Computed values

Task: estimate the r2SCAN+U result for Ti15AlO32 in Fmmm, no. 69.
Answer: bulk modulus 226 GPa

Q: What does r2SCAN+rVV10 give for a (010)-oriented TiNiF8 surface in C2/c, no. 15 (remark: the crystal distorts in a learned potential)?
A: The semilocal electron affinity is 9.10 eV and the semilocal ionisation energy is 10.66 eV.

Q: What does r2SCAN+rVV10 give for AlNi2KGe in P4/nmm, no. 129?
A: The formation energy is -0.30 eV per atom.

Task: estimate the r2SCAN result for Sn4HfMg4GeF30 in P1, no. 1.
Answer: hole self-trapping energy 1.77 eV and depth of the self-trapped hole's level 3.30 eV

Q: What does r2SCAN+U+rVV10 give for NiV2F12 in P21?
A: The exfoliation energy is 13.8 meV/Å².

Q: What does r2SCAN give for a (111)-oriented AlCuPt4 surface in Cmmm, no. 65?
A: The surface energy is 1.92 J/m².

Task: estimate the r2SCAN result for FeCuS2 in Pna2_1, no. 33.
Answer: bulk modulus 83 GPa
In the lab, FeCuS2 (chalcopyrite, tetragonal, I-42d) shows a bulk modulus of 77 GPa (300 K, high-pressure powder neutron diffraction).

Task: estimate the DD-r2SCANH with spin-orbit coupling result for BiSr2LiSe in P6_3/mmc, no. 194.
Answer: excess of the least direct gap over the band gap by DD-r2SCANH 0.32 eV